DFT results

Q: What does HSE06 hybrid DFT give for Mg6SiO8 [#225]?
A: The computed minimum direct band gap is 6.92 eV.

Q: What does HSE06 hybrid DFT give for MgMo2O4 [Fd-3m]?
A: The computed minimum direct band gap is 2.62 eV and the ρ is 5.71 g/cm3.

Q: What does HSE06 hybrid DFT give for CaMgO2 [#59]?
A: The computed minimum direct band gap is 5.95 eV.

Q: What does r2SCAN meta-GGA give for RbCoF3 [#194]?
A: The computed minimum direct band gap is 1.82 eV.

Task: estimate the HSE06 hybrid DFT result for Sr3CaO4 [Pm-3m].
Answer: computed minimum direct band gap 4.86 eV

Q: What does HSE06 hybrid DFT give for SrO2 [#139]?
A: The computed minimum direct band gap is 4.67 eV.

Measurements on SrY2O4 (Pnma) find a band gap of 6.1 eV (vacuum-ultraviolet reflectance) and a density of 5.28 g/cm³ (ceramic, 298 K, bulk density of sintered sample, 98.8% dense).
Q: What does HSEsol give for SrY2O4 [Pnma]?
A: The computed minimum direct band gap is 5.24 eV, the ρ is 5.51 g/cm3 and the energy above the lowest-energy combination of other phases is -7 meV atom⁻¹.

Q: What does HSE06 hybrid DFT give for Zn3MnS4 [#121]?
A: The computed minimum direct band gap is 3.32 eV.